First-principles data

Task: estimate the PET-MAD-S 1.6 (machine-learned potential) result for orthorhombic InB4P2As3 (Imm2, No. 44) (remark: without LO-TO splitting).
Answer: highest Γ-point phonon frequency 708 cm^-1

Task: estimate the PBEsol result for Sr4Sb2O (I4mm) (remark: without LO-TO splitting).
Answer: highest Γ-point phonon frequency 299 cm^-1

Q: What does PET-MAD-S 1.6 (machine-learned potential) give for Cd6ZnS3Te4 (R3m) (remark: without LO-TO splitting)?
A: The highest Γ-point phonon frequency is 286 cm^-1.

Q: What does MACE-MPA-0 (machine-learned potential) give for monoclinic MoCo2NiSi5 (Cm, No. 8) (remark: without LO-TO splitting)?
A: The highest Γ-point phonon frequency is 347 cm^-1.

Task: estimate the r²SCAN+rVV10 result for tetragonal CS2 (P42/mnm, No. 136) (P = 2 GPa) (remark: without LO-TO splitting).
Answer: highest Γ-point phonon frequency 1538 cm^-1
Experiment gives CS2 (Cmce) at ambient pressure a highest zone-centre phonon of 1530 cm⁻¹ (ATR infrared).

Task: estimate the PET-OMat-S (machine-learned potential) result for tetragonal Mg2Hf2Mn (I4/mmm, No. 139) (remark: without LO-TO splitting).
Answer: highest Γ-point phonon frequency 235 cm^-1

Task: estimate the PBEsol result for rhombohedral Al6N5P (R3, No. 146) (remark: without LO-TO splitting).
Answer: highest Γ-point phonon frequency 699 cm^-1

Q: What does rVV10 give for triclinic C10H18Br2N4S2Sn (P-1, No. 2) (P = 1.5 GPa) (remark: doubtful: the cells may differ in a second way, such as a distortion that only some of them made, so their differences needn't come from the stated change; without LO-TO splitting)?
A: The highest Γ-point phonon frequency is 3318 cm^-1.

Q: What does SevenNet-0 (machine-learned potential) give for KSrGeO3F (P-6m2) (remark: without LO-TO splitting)?
A: The highest Γ-point phonon frequency is 786 cm^-1.

Task: estimate the MACE-MPA-0 (machine-learned potential) result for trigonal BaSbAsO6 (P312, No. 149) (remark: without LO-TO splitting).
Answer: highest Γ-point phonon frequency 673 cm^-1

Q: What does LDA give for tetragonal CuIn2BiSe2 (I-4m2, No. 119) (remark: without LO-TO splitting)?
A: The highest Γ-point phonon frequency is 200 cm^-1.

Task: estimate the PET-MAD-S 1.6 (machine-learned potential) result for orthorhombic Ag2HgSnS2Te2 (Fmm2, No. 42) (remark: without LO-TO splitting).
Answer: highest Γ-point phonon frequency 285 cm^-1

Task: estimate the SevenNet-0 (machine-learned potential) result for orthorhombic Co5CuIn6 (Cmmm, No. 65) (remark: without LO-TO splitting).
Answer: highest Γ-point phonon frequency 204 cm^-1

Q: What does PET-OMat-S (machine-learned potential) give for tetragonal CrMoMn2Rh12 (I4/mmm, No. 139) (remark: without LO-TO splitting)?
A: The highest Γ-point phonon frequency is 238 cm^-1.

Q: What does PET-OMat-S (machine-learned potential) give for NbMoRuNi (F-43m) (remark: without LO-TO splitting)?
A: The highest Γ-point phonon frequency is 201 cm^-1.

Q: What does rVV10 give for C10H22MnN4O16P4 (P-1) (remark: without LO-TO splitting)?
A: The highest Γ-point phonon frequency is 3519 cm^-1.

Q: What does SOGGA give for a 2D form of GeSeTe (remark: without LO-TO splitting)?
A: The highest Γ-point phonon frequency is 254 cm^-1.

Q: What does SevenNet-l3i5 (machine-learned potential) give for cubic CdIn7 (Fm-3m, No. 225) (remark: without LO-TO splitting)?
A: The highest Γ-point phonon frequency is 72 cm^-1.

Task: estimate the GAM result for trigonal Hg3STe2 (P3m1, No. 156) (remark: without LO-TO splitting).
Answer: highest Γ-point phonon frequency 217 cm^-1

Task: estimate the PET-MAD-S 1.6+D3(BJ) (machine-learned potential) result for monoclinic Bi4SSeTe4 (Cm, No. 8) (remark: without LO-TO splitting).
Answer: highest Γ-point phonon frequency 211 cm^-1

Q: What does PET-OMat-S (machine-learned potential) give for tetragonal HfTiMoCo (P4mm, No. 99) (remark: without LO-TO splitting)?
A: The highest Γ-point phonon frequency is 267 cm^-1.

Task: estimate the PET-OMat-S (machine-learned potential) result for tetragonal Ba4Li8SnBiAs6 (I-42m, No. 121) (remark: without LO-TO splitting).
Answer: highest Γ-point phonon frequency 386 cm^-1

Q: What does PBEsol+U give for trigonal CaMnF6 (P312, No. 149) (remark: without LO-TO splitting)?
A: The highest Γ-point phonon frequency is 599 cm^-1.

Q: What does PBEsol give for trigonal Cd2Zn2SSe3 (P3m1, No. 156) (remark: without LO-TO splitting)?
A: The highest Γ-point phonon frequency is 310 cm^-1.

Task: estimate the MACE-MPA-0+D3(BJ) (machine-learned potential) result for triclinic KSeO4 (P-1, No. 2) (remark: without LO-TO splitting).
Answer: highest Γ-point phonon frequency 853 cm^-1

Task: estimate the SevenNet-0 (machine-learned potential) result for rhombohedral VMn3Se6 (R-3, No. 148) (remark: without LO-TO splitting).
Answer: highest Γ-point phonon frequency 196 cm^-1

Task: estimate the rVV10 result for trigonal WPtSe2Te2 (P-3m1, No. 164) (remark: without LO-TO splitting).
Answer: highest Γ-point phonon frequency 214 cm^-1

Q: What does PBEsol give for tetragonal MgZn2Se3 (I-4m2, No. 119) (remark: without LO-TO splitting)?
A: The highest Γ-point phonon frequency is 320 cm^-1.

Task: estimate the PET-MAD-S 1.6 (machine-learned potential) result for hexagonal Hf5Al (P-62m, No. 189) (remark: without LO-TO splitting).
Answer: highest Γ-point phonon frequency 230 cm^-1

Q: What does GFN1-xTB (tight binding) give for orthorhombic InAl5P6 (C222, No. 21) (remark: without LO-TO splitting)?
A: The highest Γ-point phonon frequency is 395 cm^-1.

Task: estimate the MACE-MPA-0 (machine-learned potential) result for tetragonal Fe2PtAgNi4 (P4/mmm, No. 123) (remark: without LO-TO splitting).
Answer: highest Γ-point phonon frequency 244 cm^-1

Task: estimate the PET-OMat-S (machine-learned potential) result for tetragonal TiFe3Al2 (P4/mmm, No. 123) (remark: without LO-TO splitting).
Answer: highest Γ-point phonon frequency 337 cm^-1